Computed values

Crystal  Symmetry  System  observed  Theory  V/N [A^3/atom]
Al2PAs  No. 12  -  -  DFT-r2SCAN  22.4
Ca2Cu2Sn  No. 65  -  -  DFT-PBEsol  21.4
BaTi2P2  No. 139  -  -  PET-OMat-S (machine-learned potential)  22.3
Cu2Al2Te2SeS  No. 1  -  -  HISS  23.5
TiCuGaAl  Pmmm  -  -  DFT-PBEsol  14.1
ZrTi2Se6  No. 148  -  -  r²SCAN+D3(BJ)-ATM  23.3
RbPbTlBr6  P312  -0.75% biaxial strain in the (11-20) plane  -  DFT-PBEsol  39.2
rhombohedral S  R-3  -  volume = 24.10 Å³/atom (diffraction)  DFT (LDA)  20.3
alpha-Al4SiC4  -  -  volume = 11.20 Å³/atom (298 K, diffraction)  r²SCAN+D3(BJ)-ATM  11.1
Ga3PSb2  P3m1  -  -  DFT (LDA)  25.0
CuCd2GaTe4  No. 121  -  -  DFT-PBEsol  30.3
CsNaIn2Br4  No. 10  -  -  r²SCAN+SOC  37.7
Zr2CN  No. 59  -  -  r²SCAN+SOC  12.6
Ga2AlPAs2  No. 156  +0.75% biaxial strain in the (0001) plane  -  DFT-PBEsol  22.1
Pb2LaTaO6  R-3  -  -  r²SCAN+rVV10  15.3
CsKAg2ZrS4  No. 3  -  -  MACE-MPA-0 (machine-learned potential)  29.8